Calculated properties

PBEsol gives Ba2TbNbO6 (space group No. 87) (remark: of the electrons alone, at long wavelengths) a n of 2.22 and an optical anisotropy Δn of 0.0230.

r²SCANh predicts that praseodymium calcium oxyborate (space group No. 8) (remark: of the electrons alone, at long wavelengths) has a n of 1.71 and an optical anisotropy Δn of 0.0300.

HSEsol predicts that lithium copper vanadate (space group No. 74) (remark: of the electrons alone, at long wavelengths) has a n of 2.06 and an optical anisotropy Δn of 0.214.

In experiments on B4C (R-3m), the refractive index is 3.19 (at 18500 nm). HSEsol predicts that boron carbide (space group No. 8) (remark: of the electrons alone, at long wavelengths) has a n of 2.56 and an optical anisotropy Δn of 0.0323.

When CoGa2O4 (spinel, Fd-3m) is measured, the refractive index is 1.999 (single crystal, at 600 nm, ellipsometry). HSE06 predicts that cobalt gallate (space group No. 74) (on the r2SCAN+D4 structure) (remark: on the structure from r²SCAN+D4, of the electrons alone, at long wavelengths) has a n of 1.97 and an optical anisotropy Δn of 0.0211.

HSE06+D3 predicts that BaNd2Ti3O10 (space group No. 11) (remark: it relaxed far from the starting structure; of the electrons alone, at long wavelengths) has a n of 2.13 and an optical anisotropy Δn of 0.0510.

In the lab, CdGeP2 (I-42d) shows a refractive index of 3.15 (chalcopyrite, at 10600 nm) and a size of the birefringence of 0.0551 (at 850 nm, optically positive, prism). revPBE gives chalcopyrite CdGeP2 (space group I-42d) (remark: of the electrons alone, at long wavelengths) a n of 3.59 and an optical anisotropy Δn of 0.0806.

Experiment gives Li2GeO3 (Cmc21) a refractive index of 1.7 (at 589 nm). BLYP gives lithium metagermanate (space group No. 36) (remark: of the electrons alone, at long wavelengths) a n of 1.73 and an optical anisotropy Δn of 0.0463.